Computed values

We ran r2SCAN on rock salt BaO (#225) and found that its volume is 21 Å³ per atom.
We ran PBEsol on In2Al3N5 (#166) and found that its volume is 10 Å³ per atom.
In experiments on MgSO4 (Pnma), the volume is 11.35 Å³/atom (293 K, diffraction). We ran PBEsol on MgSO4 (F-43m) and found that its volume is 20 Å³ per atom.
When Mg2CdHg4Se7 (#160) is calculated with PBEsol, the volume is 28 Å³ per atom.
When InCl3 (#12) is calculated with r2SCAN+D3(BJ), the volume is 27 Å³ per atom.
When Ca4PBiCl2 (#10) is calculated with r2SCAN+D3(BJ)-ATM, the volume is 28 Å³ per atom.
As measured, SnO2 (P42/mnm) has a volume of 11.91 Å³/atom (diffraction). We ran AM05 on rutile SnO2 (#136) and found that its volume is 12 Å³ per atom.
When VIr2Zn (#123) is calculated with r2SCAN+D3(BJ), the volume is 13 Å³ per atom.
When LaGe5 (#71) (+2.25% isotropic strain within the (100) plane) is calculated with PBEsol, the volume is 21 Å³ per atom.
We ran PBEsol on Nb2WTiC4 (P3m1) and found that its volume is 11 Å³ per atom.
We ran r2SCAN on Sc6AlGaSi4 (#12) (-0.8% isotropic strain within the (001) plane) and found that its volume is 18 Å³ per atom.
When Ti2BiSbAs2 (#8) is calculated with PET-MAD-S 1.6 (machine-learned potential), the volume is 20 Å³ per atom.